| formula | symmetry | theory | volume per atom [Å³ per atom] | experimental value |
|---|---|---|---|---|
| BeB2O4 | I-42d | hybrid DFT (HSE06) | 6.5 | - |
| FrAu3S2 | C2 | HSEsol | 36.7 | - |
| LiScIr2H6 | Fm-3m | DFT (r2SCAN) | 8.6 | - |
| CsRbO | Pnma | r2SCAN+rVV10 | 25.2 | - |
| VKrF4 | P4/mbm | r2SCAN+rVV10 | 17.3 | - |
| orthorhombic perovskite barium titanium oxide | - | r2SCANh | 12.9 | volume 12.85 Å³/atom (diffraction) |
| ThVN3 | Pm-3m | DFT (r2SCAN) | 11.4 | - |
| GdAg4Si2 | Cmmm | DFT (r2SCAN) | 18.2 | - |
| Na4CrSe2Br3 | P63/mmc | r2SCAN+rVV10 | 23.0 | - |
| K2MnSe2 | Ibam | hybrid DFT (HSE06) | 30.8 | volume 30.44 Å³/atom (diffraction) |
| GdVWO6 | P312 | DFT (r2SCAN) | 12.6 | - |
| Sc3Al2N4 | P-3m1 | DFT (r2SCAN) | 11.4 | - |
| CdHfN2 | P3m1 | DFT (r2SCAN) | 13.6 | - |
| high cristobalite (silicon(IV) oxide) | - | r2SCAN0 | 16.6 | volume 15.04 Å³/atom (diffraction) |
| CuMn2F6 | P21/c | r2SCAN+U | 11.5 | - |
| Er3ReSi2 | P63/mcm | DFT (r2SCAN) | 23.1 | - |
| K2Fe3O6 | P-1 | r2SCAN+U | 13.3 | - |
| Cs2ZnBr4 (caesium tetrabromozincate) | Pnma | r2SCAN+rVV10 | 36.8 | volume 38.24 Å³/atom (diffraction) |
| (H3O)Cs2(HSO4)(SO4)·H2O | P1 | DFT (r2SCAN) | 17.5 | - |
| RbLiBeF4 | P3 | DFT (r2SCAN) | 13.4 | - |
| ordered PBr0.5Cl3.5 | P21 | r2SCAN+D4 | 29.3 | - |
| Cs3Ag2SnAs3 | P-62m | HSEsol | 32.6 | - |
| Co(BF4)F | C2/c | r2SCAN+U | 12.8 | - |
| CsTiBr3 | P63/mmc | r2SCAN+rVV10 | 31.3 | volume 32.27 Å³/atom (diffraction) |